DFT results

[r2SCAN] In2AlGaN3Sb (Cm): crystal density = 5.563 g/cm3, average nearest-neighbor distance = 2.062 Å, unit cell dimension a = 13.64 Å, cell parameter along the b axis = 3.354 Å, c lattice constant = 6.958 Å, β (conventional cell) = 113.2 °
[MACE-MPA-0 (machine-learned potential)] cubic Hf₃ZrO (Pm3̄m, #221): Hill-averaged shear modulus G_H = 52.79 GPa, polycrystalline Young's modulus (Hill) = 138.7 GPa, elastic tensor component C11 = 156.4 GPa, elastic tensor component C12 = 107.3 GPa, elastic tensor component C44 = 87.62 GPa, Voigt-Reuss-Hill Poisson ratio ν_VRH = 0.313
[r2SCANh] monoclinic SrTiF₅ (C2/c, #15), pressure: 1.5 GPa: magnetic moment per atom = 0.14 μ_B/atom
[BLYP] monoclinic Cs₃In₂I₅ (C2/m, #12) (remark: doubtful: it includes the strain energy of another functional's geometry): formation energy per atom = -1.26 eV per atom
[evGW@r2SCAN] tetragonal aluminium phosphide (P4₂/mnm, #136): calculated direct band gap = 3.023 eV [lab value: AlP (zincblende, F-43m): smallest direct gap 3.63 eV (4 K, optical)]
[rev-vdW-DF2] K2NiF4-type Ca2SiO4 (I4/mmm): mean atomic volume = 10.8 Å^3/atom [lab value: Ca2SiO4 (P21/c): volume 12.38 Å³/atom (diffraction)]
[r2SCAN] BaSrZn4 (Immm): formation energy per atom = -0.22 eV per atom
[PBEsol on HSE06 bands + spin-orbit coupling] Al2BN2P (Imm2): orientation-averaged electron mobility at 300 K = 660.0 cm2/V·s, hole mobility at 300 K averaged over x, y and z = 166.6 cm2/V·s
[optB88-vdW] monoclinic Co₃Ni₅ (P2/m, #10): magnetic moment per atom = 0.99 μ_B/atom
[PET-OMAD-S (machine-learned potential)] rhombohedral ZrNb₄ (R3̄m, #166): elastic tensor component C44 = 24.14 GPa, Voigt-Reuss-Hill Poisson ratio ν_VRH = 0.454, v_L (polycrystal) = 4.146 km s⁻¹, polycrystalline transverse sound velocity = 1.205 km s⁻¹, Debye temperature Θ_D from the average sound velocity = 155.3 K
[PBEsol] orthorhombic manganese aluminum germanide (Pnma, #62), cell parameters taken from MnAlSi: calculated energy gap = 0.37 eV [lab value: unstrained MnAlGe (P4/nmm): band gap 0 eV (metallic, no gap)]
[r2SCAN-L] Hf2Sn2O (P-3m1): mean atomic volume = 20.4 Å^3/atom
[GAM] orthorhombic Hg₄MgZnSe₄Te₂ (C222, #21): mean atomic volume = 32.5 Å^3/atom
[HSE06] InAl4Sb3As2 (I-4m2): electron effective mass = 0.15 m_e
[PBEsol] monoclinic Cs₃KAu₂AsP (Pm, #6), ε_biax = -1% in the (001) plane (remark: doubtful): static relative permittivity = 13.9
[HSE06] orthorhombic TiNb (Cmmm, #65): density of electronic states g(E) within roughly 0.2 eV on either side of the Fermi level = 1.557 states/eV per atom, average electron speed at the Fermi level = 4.643 10⁵ m/s
[HISS] Pd3Au (I4/mmm), at 8 GPa (remark: doubtful: it relaxed to a cell whose proportions differ from the given one's by over 8%; without LO-TO splitting): highest phonon wavenumber at q = 0 (without LO–TO splitting) = 218 1/cm
[PET-OMat-S (machine-learned potential)] trigonal SrYPt₂Zn₂ (P3̄m1, #164): elastic tensor component C44 = 20.43 GPa, Voigt-Reuss-Hill Poisson ratio ν_VRH = 0.353, v_L (polycrystal) = 3.350 km s⁻¹, polycrystalline transverse sound velocity = 1.598 km s⁻¹, Debye temperature Θ_D from the average sound velocity = 190.3 K
[HSE06+BSE] tetragonal BeGaAlSe₄ (I4̄, #82), ε_biax = -1.6% in the (001) plane: real part of the complex refractive index at 589 nm with excitonic effects = 2.777
[HSE06] Cu3Au-type VIr₃: density of electronic states g(E) within roughly 0.2 eV on either side of the Fermi level = 0.336 states/eV per atom, average electron speed at the Fermi level = 6.746 10⁵ m/s
[PBEsol] CaCrF6 (R-3) (remark: doubtful): unit cell dimension a = 5.577 Å [lab value: a = 5.336, c = 14.153 Å]
[BEEF-vdW] LaCo2B2 (I4/mmm), -3% biaxial strain in the (001) plane: lowest zone-center optical phonon frequency (negative if imaginary) = 123.9 1/cm
[PBEsol+DMFT] cubic ZrZnCoAl (F4̄3m, #216): largest screened d-shell local moment in the paramagnetic phase = 0.203 μB, instantaneous d-shell moment (maximum over sites) = 1.431 μB
[r2SCAN+SOC] monoclinic LuHfGe₄ (Pm, #6): mean atomic volume = 18.8 Å^3/atom
[r2SCANh] rhombohedral Ga₇P₃As₃Sb (R3m, #160), +2.4% uniaxial strain parallel to [0001]: calculated direct band gap = 0.497 eV, strain energy = 5.986 meV/atom, uniaxial stress (+ tensile, − compressive) = 3.577 GPa
[HSE06] rhombohedral In₅N₃P₂ (R3̄m, #166): formation energy per atom = 0.34 eV per atom
[HSE06+D3] rhombohedral LaHBr₂ (R3m, #160), cell parameters taken from LaHCl₂ (remark: without LO-TO splitting): highest phonon wavenumber at q = 0 (without LO–TO splitting) = 1095 1/cm
[PBEsol] monoclinic SrZrP₂O₈ (C2/m, #12): electron effective mass = 1.74 m_e
[PBEsol] cubic RbBaAs (F4̄3m, #216) (remark: doubtful): harmonic mean of the directional hole effective masses = 1.077 m_e
[TASK] rhombohedral CuCNSe (R3m, #160), cell parameters taken from CuCNS: calculated energy gap = 2.33 eV
[r2SCAN] LaAg2Al3 (P6/mmm): formation energy per atom = -0.42 eV per atom
[EAM (force field)] trigonal Au₂Al₃ (P3̄m1, #164): elastic tensor component C11 = 53.15 GPa, elastic tensor component C12 = 94.34 GPa, elastic tensor component C13 = 61.31 GPa, elastic tensor component C33 = 144.2 GPa, elastic tensor component C44 = -4.58 GPa